Ge3Si3N8 (R3), -1.5% biaxial strain in the (0001) plane by DFT-PBEsol → calculated energy band gap 3.21 eV
Ge₇SeTe₆ (R3) by HSE06@PBE → calculated energy band gap 0.79 eV
V₂TaMoP₄ (P-6m2), -3% equibiaxial strain in (0001), other strain components zero by DFT-PBE → calculated energy band gap 0.00 eV
ordered Ge₀.₅Si₀.₅O₂ (Cmmm), -1.2% [001] uniaxial strain by DFT (LDA) → calculated energy band gap 2.97 eV
ordered Hg₀.₅Zn₀.₅ (R-3m) by DFT (LDA) (remark: doubtful: it relaxed to a cell whose proportions differ from the given one's by over 8%) → calculated energy band gap 0.00 eV
Zr2PtNiSn2 (R3m), +3% uniaxial strain along [1-100] by DFT-PBE → calculated energy band gap 0.57 eV
Mo₂TiSe₆ (P-3m1) by HSEsol → calculated energy band gap 0.00 eV
GeSi₂O₆ (C2), +1% [100] uniaxial strain by HSE06@PBE → calculated energy band gap 6.45 eV
GaBN₂ (R3m) by HSE03 → calculated energy band gap 3.84 eV
In6Ga2Se5S3 (P3m1), -3% uniaxial strain along [1-100] by HSE06@PBE → calculated energy band gap 1.29 eV
YSc2GaN4 (C2/m) by vdW-DF-cx → calculated energy band gap 0.42 eV
NiCuIn3 (P3m1), -0.5% uniaxial strain along [1-100] by DFT (LDA) → calculated energy band gap 0.00 eV
ordered Sn₀.₂₅Ge₀.₆₂₅Si₀.₁₂₅ (P3m1), -2.4% equibiaxial strain in (0001), other strain components zero by PBE0 → calculated energy band gap 0.00 eV
Mg4ZrSnO8 (P2/m), +1.5% biaxial strain in the (001) plane by HSE06@PBE → calculated energy band gap 5.11 eV
HfV₂TiSi₄ (Pmm2), under 10 GPa by DFT-PBE → calculated energy band gap 0.00 eV
FeTaO₂Se₂ (P2/m), +1.5% [001] uniaxial strain by DFT-PBEsol → calculated energy band gap 0.00 eV
BaSrHf2O6 (P4/mmm), at 12 GPa by HSE06@PBE → calculated energy band gap 5.58 eV
CuAg7O4 (R-3m), +1% biaxial strain in the (10-10) plane by DFT-PBE (remark: doubtful: the gap is so narrow that the bands may be crossed or inverted) → calculated energy band gap 0.04 eV
CdP4 (P21/c) by DFT-HSE06 (remark: doubtful: the step to a band edge, which was taken from another method's bands, may not hold here) → calculated energy band gap 0.86 eV [experimental value: band gap = 0.91 eV]
ordered Hf₀.₂₅Zr₀.₇₅O₂ (P-42m) by HSE06@PBE → calculated energy band gap 6.17 eV
NbSi₃C₂Ge₂ (P3m1) by DFT-PBE → calculated energy band gap 0.00 eV
GdZnTl (P6₃/mmc) by DFT-PBE → calculated energy band gap 0.00 eV
Pb8S3Se5 (Pm), +1.6% biaxial strain in the (001) plane by DFT-HSE06 → calculated energy band gap 0.95 eV
spinel Si₃N₄, +1% equibiaxial strain in (001), other strain components zero by HSE06@PBE → calculated energy band gap 4.50 eV [experimental value: unstrained Si3N4 (Fd-3m): band gap = 5.05 eV]
ordered AlAs₀.₅Sb₀.₅ (R3m) by DFT-PBE → calculated energy band gap 0.36 eV
YSc4InN6 (Amm2), -2.4% biaxial strain in the (001) plane by rev-vdW-DF2 → calculated energy band gap 1.03 eV
PbSiP2 (R3m), -1.6% biaxial strain in the (0001) plane by PBE+D3(BJ) → calculated energy band gap 0.00 eV
BeBrCl (Ima2), +1% [001] uniaxial strain by PBE+D3(BJ) → calculated energy band gap 5.78 eV
SiO₂ (Fddd) by PBE0@PBE → calculated energy band gap 8.31 eV [experimental value: SiO2 (amorphous, fused silica): band gap = 8.9 eV]
chalcopyrite CuGaTe₂ by PW91 (remark: doubtful: the gap is so narrow that the bands may be crossed or inverted) → calculated energy band gap 0.13 eV [experimental value: band gap = 1.23 eV (chalcopyrite)]
BaCaZrTiO₆ (F-43m), at the lattice parameters of BaPbZrTiO₆ by DFT-HSE06 → calculated energy band gap 3.86 eV
Be₂YN₂Cl (P-6m2), (0001) in-plane biaxial strain of -1.6% by GW (G0W0@PBE) → calculated energy band gap 2.55 eV